r2SCAN+D3(BJ) gives C30H15IN9 [P1] a largest spin moment on one atom of 0.092 μB.

BEEF-vdW predicts that Sr2PbO4 [I4/mmm] has a lowest optical phonon at the zone centre (negative if imaginary) of -55.81 cm⁻¹.

v2-sregTM gives manganese tetraboride [Pnnm] (ε = +1.5% along [001], all other strain components zero) a density of states within about 0.2 eV of the Fermi level of 0.127 states/eV per atom, a spin polarisation near the Fermi level of -28.24 % and a largest spin moment on one atom of 0.625 μB.

BEEF-vdW predicts that CdZn4La6Si [Cmmm] has a density of states within about 0.4 eV of the Fermi level of 0.940 states/eV per atom.

LAK predicts that AuRh3 [Cmmm] (remark: doubtful: it includes the strain energy of another functional's geometry) has a formation energy of 0.21 eV/atom.

r²SCAN predicts that magnesium manganite [R3m] (remark: not the ground state) has a volume of 10.6 Å³/atom. In the lab, MgMn2O4 (I41/amd) shows a volume of 10.88 Å³/atom (diffraction).

LDA gives ReMoNb2Te8 [P3m1] a density of states within about 0.4 eV of the Fermi level of 0.622 states/eV per atom and a largest spin moment on one atom of 0.000 μB.

PBEsol gives Be2SbN3 [Cmc21] a mean electron effective mass of 0.28 m_e.

PET-OMat-S (machine-learned potential) predicts that Pd2NpSi2 [I4/mmm] has a volume of 17.1 Å³/atom.

MS1 gives AlRuHf4C2 [P-6m2] a density of states within about 0.2 eV of the Fermi level of 0.517 states/eV per atom.

BLYP predicts that hcp copper [P63/mmc] has a volume of 12.8 Å³/atom. When Cu (Fm-3m) is measured, the volume is 11.81 Å³/atom (diffraction).

LDA predicts that Hg2ZnTe3 [P-3m1] has a formation energy of -0.11 eV/atom.